crystal & symmetry & functional & E$_f$ [eV atom⁻¹] & expt. \\
\hline
B20 MnSi & - & DFT-LDA & -0.52 & formation enthalpy = -60.7 kJ/mol, or -0.315 eV/atom (298 K) \\
CaTa2O6 & Pnma & PBE+D3 & -3.05 & - \\
rock-salt CeN & - & r²SCAN+D4 & -1.76 & formation enthalpy = -326 kJ/mol, or -1.69 eV/atom (rock salt) \\
LiZnN & F$\bar{4}$3m, cubic & AM05 & -0.26 & formation enthalpy = -137 kJ/mol, or -0.475 eV/atom (powder, high-temperature oxide melt drop solution calorimetry) \\
Li$_2$B$_4$O$_7$ & I4$_1$cd, tetragonal & HSE06+D3 & -2.55 & formation enthalpy = -3374.4 kJ/mol (tetragonal, 298 K) \\
B19 TiPt & Pmma, orthorhombic & LAK & -0.96 & - \\
KNb$_3$O$_8$ & Cmcm, orthorhombic & PBE+D3 & -2.62 & - \\
spinel CdCr$_2$O$_4$ & - & optB88-vdW & -1.97 & - \\